DFT results

WSnCs4Cl12 (No. 123) / PBEsol / volume: 29.8 Å³/atom
LiNiGaCl6 (P-31c) / PBEsol (remark: not the ground state) / volume: 18.6 Å³/atom
SnSrO2S (No. 123) / SevenNet-0 (machine-learned potential) / shear modulus (Hill average): 58.00 GPa / Young's modulus (Hill average): 146.9 GPa / elastic constant C11: 218.6 GPa / elastic constant C12: 86.30 GPa / elastic constant C13: 38.92 GPa / elastic constant C33: 188.5 GPa
AsGa3N4 (No. 156) / PBEsol (remark: doubtful: the gap is so narrow that the bands may be crossed or inverted) / calculated smallest direct gap: 0.688 eV
B3 BeTe / PBE / shear modulus (Hill average): 40.72 GPa / Young's modulus (Hill average): 98.64 GPa / elastic constant C11: 97.43 GPa / elastic constant C12: 36.64 GPa / elastic constant C44: 49.53 GPa; vs lab value: BeTe (F-43m): C11 = 89 GPa (film, Raman frequencies of folded acoustic phonons)
cinnabar-type HgTe, +0.75% biaxial strain in the (0001) plane / PET-MAD-S 1.6 (machine-learned potential) / lowest optical phonon at the zone centre (negative if imaginary): 21.93 cm⁻¹
NaCl-type HfC / LDA / volume: 11.9 Å³/atom
Al5Cu3 (No. 25), -1.5% uniaxial strain along [001] / EAM (force field) / volume: 13.4 Å³/atom
In2BPAs2 (No. 119) / HSE06+D3(BJ) / calculated band gap: 0.51 eV
CoFeB (No. 46) / PBEsol / lattice constant a: 4.148 Å / lattice constant b: 4.976 Å / lattice constant c: 4.968 Å / density: 8.136 g/cm³ / mean distance to the nearest neighbour: 2.104 Å / shortest distance from B to its first shell of neighbours: 2.074 Å
berlinite AlPO4 (P3121) / PBE (remark: doubtful) / hole mass (harmonic mean over directions): 3.891 m_e
Ni6Co2Si3Ge (No. 156) / PBEsol / formation energy: -0.49 eV/atom